Simulation summary

crystal, space group, case, functional, remark, result, observed
TiIrGe, P-6m2, -, HISS+SOC, -, average DOS within approximately ±0.2 eV of the Fermi level 0.486 states/eV per atom; average Fermi velocity 5.600 10⁵ m/s, -
trigonal MoGe2C3, P3m1, -, PET-OMat-S (machine-learned potential), -, frequency of the lowest Γ-point optical mode (negative values denote imaginary frequencies) 98.59 cm^-1, -
rhombohedral ordered Cd0.25Hg0.75Te, R3m, at 0.5 GPa, r2SCAN, -, unit cell dimension a 4.631 Å; unit cell dimension c 45.27 Å; calculated density 7.257 g/cm^3; mean nearest-neighbor separation 2.832 Å; min. Cd–1NN distance 2.829 Å; longest Cd bond length in the first coordination shell 2.831 Å, -
trigonal B4P3Sb, P3m1, -, LDA, -, average volume per atom 12.8 Å3/atom, -
Rb2AgRhH6, P-3m1, -, optB88-vdW, -, average volume per atom 16.3 Å3/atom, -
tetragonal SrGa3Al4, P4/mmm, -, LDA, -, average DOS within approximately ±0.2 eV of the Fermi level 0.237 states/eV per atom, -
cubic Cs2SiH6, Fm-3m, -, PET-OMAD-S (machine-learned potential), -, "speed of sound (longitudinal, polycrystalline) 2.820 km s⁻¹; polycrystalline transverse sound velocity 1.536 km s⁻¹; ΘD (elastic) 201.4 K", -
PbSb2O6-type MnSb2O6, -, -, rMS-RPBEl, -, average volume per atom 12.7 Å3/atom, "volume 12.16 Å³/atom (298 K, diffraction)"
Sc2MnIr2Sn, P-3m1, -, PBEsol, -, net spin moment 0.63 μ_B/atom, -
ZrTaSn, P4/nmm, -, vdW-DF3-opt2, doubtful: it includes the strain energy of another functional's geometry, formation energy per atom -0.34 eV atom⁻¹, -
PbMnF6, R-3, -, PBEsol, -, formation energy per atom -2.39 eV atom⁻¹, -
orthorhombic LaCeIr2Ga6, Amm2, "+2% biaxial strain in the (001) plane, other dimensions held", PBEsol, -, average DOS within approximately ±0.2 eV of the Fermi level 1.065 states/eV per atom; E(ε) − E(0) 9.469 meV atom⁻¹; mean in-plane stress σ∥ (positive = tensile) 3.655 GPa, -
monoclinic LiVSe3, Cm, -, PBEsol+DMFT, -, largest paramagnetic-state d-shell local moment at long times 0.048 Bohr magnetons; maximum equal-time d-shell moment 1.748 Bohr magnetons, -
monoclinic Sr2Ga2Al2TeS7, Cm, "+2.4% uniaxial strain along [100], other dimensions held", TM, doubtful: the cell isn't fully relaxed, calculated minimum vertical band gap 2.849 eV, -
rhombohedral AuRhS2, R-3m, -, GW (G0W0@r²SCAN), -, calculated band gap 1.58 eV, -
Ni6Zn2N, Fm-3m, -, r²SCAN-L, -, formation energy per atom -0.19 eV atom⁻¹, -
wurtzite BeS, P6_3mc, +2% biaxial strain in the (0001) plane, r2SCAN, -, average volume per atom 15.0 Å3/atom, -
Ga2Al4P3As3, P3m1, -, PET-OMAD-S (machine-learned potential), -, average volume per atom 21.6 Å3/atom, -
Hf2ScN, P63/mmc, -2.4% uniaxial strain along [11-20], r2SCAN, -, average DOS within approximately ±0.2 eV of the Fermi level 0.859 states/eV per atom; E(ε) − E(0) 7.778 meV atom⁻¹; uniaxial tensile stress (negative in compression) -5.885 GPa, -
tetragonal VCu, P4/nmm, at 16 GPa, r2SCAN, -, calculated band gap 0.00 eV, -
cubic Ca8CoPt, Fm-3m, -, r2SCAN, -, average volume per atom 34.9 Å3/atom, -
tetragonal ordered Ga0.6In0.4Bi, I-4m2, -, r²SCAN+SOC, -, average DOS within approximately ±0.2 eV of the Fermi level 0.116 states/eV per atom, -
tetragonal CuMnAs, P4/nmm, -1% biaxial strain in the (001) plane, CHGNet 0.3.0 (machine-learned potential), not the ground state; without LO-TO splitting, top zone-centre optical mode 198 cm^-1, -
Cd4Hg2S3Se3, Cm, -, PBEsol, -, average volume per atom 26.6 Å3/atom, -
LaAlBr6, Fm-3m, -, G0W0+BSE, doubtful, Eb (lowest direct exciton) 0.776 eV; RI at 589 nm (incl. excitons) 1.798, -
rhombohedral BaCa2SeO6, R-3, -2% biaxial strain in the (0001) plane, PET-OMat-S (machine-learned potential), without LO-TO splitting, top zone-centre optical mode 669 cm^-1, -
trigonal AlB2P2Sb, P3m1, -, r2SCAN, -, me* 0.36 m_0, -
hexagonal MnB2, P6_3/mmc, on the lattice of WB2, r2SCAN, without LO-TO splitting, top zone-centre optical mode 743 cm^-1, -
tetragonal Mg5PdAl, P4/mmm, -, HSE06, -, bulk modulus B 53 GPa, -
TaPtSi, P63mc, -, PBEsol, -, bulk modulus B 213 GPa, -
rhombohedral ZnSiO3, R3c, -, rigid-ion Morse (force field), -, average volume per atom 8.9 Å3/atom, ZnSiO3 (C2/c): volume 11.05 Å³/atom (diffraction)
cubic PdCuZnAl, F-43m, -, PBEsol, -, frequency of the lowest Γ-point optical mode (negative values denote imaginary frequencies) 131.0 cm^-1, -